PbSnS2 (No. 123) by DFT-r2SCAN → density ρ 6.312 g cm⁻³, average nearest-neighbor distance ⟨d_NN⟩ 2.949 Å, lattice parameter a 4.171 Å, c-axis length 5.899 Å, mean distance between the lead site and the 6 closest atoms 2.949 Å [experimental value: PbSnS2 (teallite, GeS type, Pnma): density 6.501 g/cm³ (298 K, X-ray diffraction)]
MgCd2HgO4 (Cmmm) by DFT-PBEsol (remark: doubtful: the cell and its end members may not have kept one structure) → formation energy referenced to the Cmmm phases of MgCd3O4 and MgHg3O4 -4.216 meV/atom
NiPt4Al5 (No. 123) by DFT-r2SCAN → volume per atom 13.9 A^3/atom
NbPt3S8 (P-3m1) by rVV10 → formation energy from the elements -0.54 eV atom⁻¹
In2Al2AsSb3 (R3m) by DFT-PBEsol (remark: without LO-TO splitting) → maximum zone-center phonon frequency (no LO-TO splitting) 345 cm-1
W6AlSi (No. 200) by DFT (LDA) → volume per atom 14.7 A^3/atom
Al5P2As3 (No. 5) by GFN1-xTB (tight binding) (remark: without LO-TO splitting) → maximum zone-center phonon frequency (no LO-TO splitting) 406 cm-1
TiTaMoAl (No. 47) by DFT-PBEsol (remark: doubtful: it relaxed to a cell whose proportions differ from the given one's by over 8%) → bulk modulus B 179 GPa
Ta2V2CN (No. 164) by DFT-r2SCAN → resistivity ρ at 300 K 24.0 uOhm cm
scandium iodide (No. 148), +1.5% biaxial strain parallel to (0001) by r²SCAN+D3(BJ) → E_strain 2.167 meV/atom, average in-plane stress (tensile positive) 0.590 GPa
LaZn (Pm-3m), on the lattice of LuZn by DFT-PBEsol → calculated band gap 0.00 eV [experimental value: unstrained LaZn (B2, Pm-3m): band gap 0 eV (a metal, no gap)]
SnPt2S6 (No. 12) by optB88-vdW (remark: doubtful: it includes the strain energy of another functional's geometry) → formation energy from the elements -0.52 eV atom⁻¹
Nb2VAu9 (No. 164) by PET-OMat-S (machine-learned potential) (remark: doubtful: the cell and its end members may not have kept one structure) → formation energy referenced to the Pm-3m phases of VAu3 and NbAu3 5.542 meV/atom
Pb5Se4Te (No. 160), constrained to the Hg5Se4Te lattice by PET-OMat-S (machine-learned potential) (remark: without LO-TO splitting) → maximum zone-center phonon frequency (no LO-TO splitting) 171 cm-1
Sc2Sb2S3Te3 (No. 166) by optB88-vdW (remark: doubtful: it includes the strain energy of another functional's geometry) → formation energy from the elements -1.04 eV atom⁻¹
Al2BP3 (No. 156), -0.5% biaxial strain parallel to (0001) by DFT-r2SCAN → volume per atom 17.4 A^3/atom
RbBeCl3 (No. 36) by evGW@r²SCAN → calculated band gap 8.97 eV
Mn2PdGe (No. 123) by DFT-r2SCAN (remark: without LO-TO splitting) → maximum zone-center phonon frequency (no LO-TO splitting) 233 cm-1
rhombohedral tin(II) telluride by DFT-PBEsol → arithmetic mean of the Voigt and Reuss shear moduli 29.99 GPa, Young's modulus (Voigt–Reuss–Hill average) 73.60 GPa, energy relative to the rock-salt phase 0.020 meV/atom, isotropic Poisson ratio (VRH) 0.227, longitudinal acoustic velocity (polycrystalline average) 3.596 km s⁻¹, polycrystalline transverse sound velocity 2.137 km s⁻¹ [experimental value: SnTe (Fm-3m): shear modulus 20.8 GPa (isotropic average of measured elastic constants), Young's modulus 51.2 GPa (ultrasonic pulse echo), Poisson's ratio 0.267 (isotropic average of measured elastic constants), longitudinal speed of sound 3250 m/s (ultrasonic pulse echo), transverse speed of sound 1838 m/s]
Ru3Zn (No. 187), +1% biaxial strain parallel to (10-10) by PET-OMat-S (machine-learned potential) → volume per atom 14.1 A^3/atom
TlGa3Al2As6 (No. 156) by HISS → CBM effective mass 0.11 m_0
Rb4SeTe (No. 166) by DFT-HSE06 → formation energy from the elements -1.13 eV atom⁻¹
PdSn2 (No. 58) by BEEF-vdW → electronic density of states near the Fermi level (within about 0.2 eV) 0.446 states/eV per atom, arithmetic mean of the Voigt and Reuss shear moduli 20.30 GPa, Young's modulus (Voigt–Reuss–Hill average) 54.97 GPa, isotropic Poisson ratio (VRH) 0.354, longitudinal acoustic velocity (polycrystalline average) 3.369 km s⁻¹, polycrystalline transverse sound velocity 1.601 km s⁻¹
BAlPSb (No. 160) by DFT (LDA) → second-order elastic constant C13 38.48 GPa, second-order elastic constant C33 217.2 GPa, second-order elastic constant C44 50.85 GPa, isotropic Poisson ratio (VRH) 0.223, Vickers hardness (empirical model) 9.580 GPa, longitudinal acoustic velocity (polycrystalline average) 6.519 km s⁻¹
AlGaTe2 (Cm) by r²SCAN+D3(BJ) → average bond length from Ga to its 4 closest atoms 2.633 Å, average bond length from Al to its 4 closest atoms 2.609 Å
IGZO (No. 160), uniaxial [11-20] strain of -4.5% by DFT-r2SCAN → static k value 10.5
Ba2SeH2 (No. 164), under 8 GPa pressure by DD-r²SCANH → calculated band gap 3.47 eV
YPd (No. 63), uniaxial strain ∥ [010]: +2.4%, transverse dimensions constant by DFT-PBEsol → lowest zone-center optical phonon frequency (negative if imaginary) 91.55 cm-1
Cu2HgSiS4 (No. 7) by CHGNet 0.3.0 (machine-learned potential) → volume per atom 19.6 A^3/atom
NiCu2Ag2 (No. 8) by SCAN (remark: doubtful: it includes the strain energy of another functional's geometry) → formation energy referenced to the I4/m phases of NiCu4 and NiAg4 81.58 meV/atom
HfAg (No. 11) by HSE12s (remark: without LO-TO splitting) → maximum zone-center phonon frequency (no LO-TO splitting) 181 cm-1
Cu2CaGeTe4 (I-42m), -2.4% biaxial strain in the (100) plane, other dimensions held by PET-OMat-S+D3(BJ) (machine-learned potential) → lowest zone-center optical phonon frequency (negative if imaginary) -32.97 cm-1